Calculated properties

DFT (r2SCAN) gives BaCd2P2 (P-3m1) a volume of 25.8 Å³ per atom.
DFT (PBE) gives BCoPd (Fmmm, orthorhombic) a density of states within about 0.2 eV of the Fermi level of 0.848 states/eV per atom, a spin polarisation near the Fermi level of -45.83 % and a largest spin moment on one atom of 0.974 μB.
DFT (r2SCAN) gives Li2AgP (P63/mmc) (at 4.5 GPa) a volume of 14.4 Å³ per atom.
DFT (PBE) gives FeMnPt (Fmm2, orthorhombic) (-3% uniaxial strain along [001]) (remark: doubtful) an energy relative to the unstrained cell of 5.526 meV/atom.
GW (G₀W₀@PBE) gives KNbSe2 (P6_3/mmc, hexagonal) (-2% biaxial strain in the (0001) plane) a computed smallest direct gap of 1.605 eV.
PET-OMat-S (machine-learned potential) gives NiPd (P4/nmm, tetragonal) (remark: without LO-TO splitting) a top optical phonon of 255 cm⁻¹.
MACE-MPA-0 (machine-learned potential) predicts that O4TiZr (P-4m2, tetragonal) has an energy of formation of -3.22 eV per atom. Measurements on O4TiZr (orthorhombic alpha-PbO2 type, disordered, Pbcn) find a formation enthalpy of -2015 kJ/mol, or -3.481 eV/atom (powder, 298 K, oxide-melt solution calorimetry with tabulated oxide enthalpies).
DFT (PBE) gives an ultrathin sheet of CaCl4Hg a mean distance to the nearest neighbour of 2.740 Å, a height between the outermost atoms of 2.878 Å, a lattice constant a of 4.077 Å, a lattice constant b of 6.991 Å and a mean distance from the Hg site to its 6 nearest neighbours of 2.737 Å.